revTPSS run on TaNb3C4 (space group C2/m, no. 12), at 4.5 GPa finished: density of states within about 0.2 eV of the Fermi level = 0.353 states/eV per atom
DFT (LDA) run on ZrSnS2Se2 (space group P3m1), +2% uniaxial strain along [1-100], other dimensions held finished: calculated smallest direct gap = 1.050 eV
DFT-PBEsol run on Mg4SeTe3 (space group P-4m2, no. 115), +1.5% biaxial strain in the (100) plane finished: calculated band gap = 1.9 eV
DFT-r2SCAN run on hcp Hf (space group P63/mmc) finished: lattice constant a = 3.195 Å, lattice constant c = 5.030 Å, density = 13.33 g/cm³, mean distance to the nearest neighbour = 3.119 Å, shortest distance from Hf to another atom = 3.119 Å [expt.: a = 3.19, c = 5.05 Å (hcp), density = 13.3 g/cm³ (α)]
DFT-PBEsol run on TaNb2N3 (space group Amm2, no. 38), +3% uniaxial strain along [010] finished: longest distance from N to its first shell of neighbours = 2.242 Å, mean transverse strain = -0.678 %
DFT-HSE06 run on SrCaPI (space group Pmm2, no. 25), at 4.5 GPa finished: calculated smallest direct gap = 1.898 eV
PET-OMat-S (machine-learned potential) run on fluorite-type CoSi2 (space group Fm-3m), -1.5% biaxial strain in the (001) plane finished: volume = 13 Å³ per atom [expt.: unstrained CoSi2 (Fm-3m): volume = 12.87 Å³/atom (diffraction)]
SCAN run on Sr2ZrHfO6 (space group Fm-3m, no. 225) finished: calculated smallest direct gap = 4.093 eV
DFT-PBEsol run on Ge3Si5 (space group Pmm2) finished: longest distance from Ge to its first shell of neighbours = 2.411 Å
DFT-PBEsol run on PdNiAg2 (space group Pmmm, no. 47), -0.8% biaxial strain in the (010) plane (remark: doubtful) finished: density of states within about 0.2 eV of the Fermi level = 0.948 states/eV per atom, spin polarisation near the Fermi level = -53.88 %
DFT-PBEsol run on SiGe5N8 (space group Pm, no. 6), +1.5% biaxial strain in the (001) plane, other dimensions held finished: calculated smallest direct gap = 2.212 eV
DFT-PBEsol run on TaNbAl6 (space group P4/mmm, no. 123) finished: volume = 16 Å³ per atom
DFT-r2SCAN run on Sc2InGaSe6 (space group R3), +2% biaxial strain in the (0001) plane finished: calculated band gap = 1.2 eV
HSE06@PBE run on Ba2ZrPbO6 (space group P4/mmm, no. 123), +2.4% biaxial strain in the (001) plane, other dimensions held finished: calculated smallest direct gap = 1.973 eV
DFT-r2SCAN run on VWO5 (space group I4mm, no. 107), on the lattice of ZrWO5 finished: net magnetic moment = 0.1 μB per atom
rVV10 run on Sn5Pb3O8 (space group P4mm, no. 99) finished: density = 7.131 g/cm³, mean distance to the nearest neighbour = 2.289 Å, lattice constant a = 3.950 Å, lattice constant c = 20.04 Å, mean distance from the Pb site to its 2 nearest neighbours = 2.344 Å
DFT-r2SCAN run on Ta2NbVO10 (space group Pm, no. 6), +2% biaxial strain in the (100) plane finished: hole mass (harmonic mean over directions) = 2.628 m_e, mean in-plane stress, positive in tension = 8.311 GPa
DFT-PBEsol run on HgBe3S4 (space group Pm, no. 6), at 4.5 GPa finished: static dielectric constant = 10
PBEsol+D3(BJ) run on Hg2SeTe (space group P3m1, no. 156) (remark: doubtful: it includes the strain energy of another functional's geometry) finished: energy relative to the P-4m2 structure = 11.44 meV/atom
MACE-MPA-0 (machine-learned potential) run on alpha-GeTe (space group R3m, no. 160), at 1.5 GPa finished: volume = 27 Å³ per atom [expt.: GeTe (Fm-3m) at ambient pressure: volume = 26.81 Å³/atom (diffraction)]
PET-OMat-S (machine-learned potential) run on AlB2-type YB2 finished: lowest optical phonon at the zone centre (negative if imaginary) = 338.4 cm⁻¹
GLLB-SC run on hexagonal K3Sb, at 1 GPa finished: mean electron effective mass = 0.26 electron masses
DFT (LDA) run on GaBNP (space group P-6m2, no. 187), +1% biaxial strain in the (0001) plane, other dimensions held finished: hole mass (harmonic mean over directions) = 0.221 m_e, energy relative to the unstrained cell = 4.931 meV/atom, mean in-plane stress, positive in tension = 5.614 GPa
DFT-PBEsol run on VNbO4 (space group P-4m2, no. 115) finished: density of states within about 0.2 eV of the Fermi level = 0.324 states/eV per atom, spin polarisation near the Fermi level = 86.60 %, largest spin moment on one atom = 1.403 μB